First-principles data

When H6MgO6Si in R3 is calculated with r2SCAN+rVV10, the atomic volume is 7 Å³/atom.
We ran DFT-r2SCAN on CuGe2MgMn4O12 in P1 and found that its atomic volume is 10 Å³/atom.
We ran DFT-r2SCAN on NaLiBa2F6 in P21/c and found that its atomic volume is 14 Å³/atom.
When TlLuSe2 in R-3m is calculated with r2SCAN+rVV10, the atomic volume is 28 Å³/atom.
When LiNbO3-type manganese metastannate is calculated with r2SCAN+rVV10, the atomic volume is 12 Å³/atom. Experimentally, MnSnO3 (R-3) has a volume of 12.02 Å³/atom (diffraction).
When Cl6SrZr in P-31c is calculated with DFT-r2SCAN, the atomic volume is 33 Å³/atom.
When C16Cl6PdRb4 in Pm is calculated with r2SCAN+rVV10, the atomic volume is 18 Å³/atom.
When CaUO4 in R-3m is calculated with DFT-r2SCAN, the atomic volume is 13 Å³/atom.
We ran DFT-r2SCAN on FeMnPt2 in P4/mmm and found that its atomic volume is 14 Å³/atom.
When Hf2Al3C3N in P63/mmc is calculated with DFT-PBE, the atomic volume is 12 Å³/atom.
We ran DFT-r2SCAN on K2MoNb2O9 in Cm and found that its atomic volume is 13 Å³/atom.
We ran r2SCAN+U+rVV10 on Cl4CrV in C2/c and found that its atomic volume is 22 Å³/atom.
When MnPRb in P4/nmm is calculated with r2SCAN+rVV10, the atomic volume is 24 Å³/atom.
When BBiCu2S4 in Ama2 is calculated with DFT-PBE, the atomic volume is 18 Å³/atom.
We ran r2SCAN+rVV10 on AsBa2NaTe in P4/nmm and found that its atomic volume is 35 Å³/atom.
When Rh2TeZn in Fm-3m is calculated with DFT-r2SCAN, the atomic volume is 16 Å³/atom.